Calculated properties

* rhombohedral tungsten hexachloride (R-3): revTPSS (remark: it relaxed far from the starting structure) calculated band gap 2.10 eV
* PbCl2-type barium iodide: PBE0 calculated band gap 5.10 eV
* wolframite InTaO4 (P2/c), on the r2SCAN structure: PBEsol with its own U and V calculated band gap 3.86 eV
* Fe2GeO4 (Fd-3m), on the r2SCAN+U structure: hybrid DFT (HSE06) calculated band gap 2.14 eV; vs measured: optical gap 2.3 eV (spinel, single crystal, approximate, optical absorption edge)
* B1 barium selenide, on the r2SCAN+rVV10 structure: G0W0 from r2SCAN calculated band gap 3.56 eV; vs measured: band gap 3.7 eV
* BiCu3S3 (P212121): revPBE calculated band gap 0.86 eV; vs measured: band gap 1.2 eV (indirect, approximate, optical absorption)
* K2EuGeSe5 (P21/c): revPBE (remark: it relaxed far from the starting structure) calculated band gap 0.09 eV; vs measured: band gap 1.84 eV (monoclinic)
* tetragonal MnPb2O4 (P-42_1c): vdW-DF3-opt2 calculated band gap 1.39 eV
* rhombohedral bismuth telluride, on the r2SCAN+rVV10 structure: hybrid DFT (HSE06) calculated band gap 0.86 eV; vs measured: band gap 0.13 eV (tetradymite-type, 300 K)
* B1 lithium chloride, on the r2SCAN structure: G0W0 from r2SCAN calculated band gap 9.55 eV; vs measured: band gap 9.4 eV
* orthorhombic CuSe3Br (Pmna): B3LYP calculated band gap 2.48 eV; vs measured: CuSe3Br (phase not stated): optical gap 2.0 eV (single crystal, 298 K, approximate value, spectral reflectance)
* BaB6 (Pm-3m), on the r2SCAN structure: hybrid DFT (HSE06) calculated band gap 0.40 eV
* orpiment (As2S3) (P21/c), on the r2SCAN+rVV10 structure: B3LYP (remark: it relaxed far from the starting structure) calculated band gap 3.13 eV; vs measured: band gap 2.5 eV (monoclinic)
* CsCuZrS3 (Cmcm), on the r2SCAN structure: r2SCAN0 calculated band gap 2.39 eV; vs measured: band gap 1.42 eV (diffuse reflectance)
* claudetite I (arsenic trioxide), on the r2SCAN+rVV10 structure: G0W0 from r2SCAN, plus r2SCAN's shift by spin-orbit coupling calculated band gap 5.99 eV; vs measured: band gap 4.0 eV (monoclinic)
* marcasite-type RuAs2 (Pnnm), on the r2SCAN structure: QSGW with the vertex calculated band gap 0.81 eV; vs measured: band gap 0.69 eV (powder, temperature-dependent resistivity)
* akimotoite (MgSiO3) (R-3): MS2 calculated band gap 6.72 eV; vs measured: MgSiO3 (enstatite, Pbca): band gap 8.8 eV (300 K, normal-incidence specular reflectance)
* tetragonal In3Ru (P4_2/mnm), on the r2SCAN structure: evGW0 calculated band gap 0.54 eV
* tetragonal Cd12Ge17B8O58 (P-4), on the r2SCAN structure: CAM-B3LYP calculated band gap 6.92 eV; vs measured: Cd12Ge17B8O58 (phase not stated): band gap 4.27 eV (powder)
* KSbSe2 (P-1): vdW-DF-cx calculated band gap 1.28 eV
* LiGaO2 (Pna21), on the r2SCAN structure: DD-RSH-CAM with spin-orbit coupling calculated band gap 7.16 eV; vs measured: band gap 5.2 eV
* monoclinic lanthanum calcium oxyborate (Cm): DFT-PBE calculated band gap 4.32 eV
* tetragonal MoNa3O4Cl (P4/nmm), on the r2SCAN structure: DD-r2SCANH with spin-orbit coupling calculated band gap 8.13 eV
* gamma-copper(I) iodide, on the r2SCAN+rVV10 structure: LC-ωPBE calculated band gap 7.38 eV; vs measured: band gap 3.1 eV (zincblende)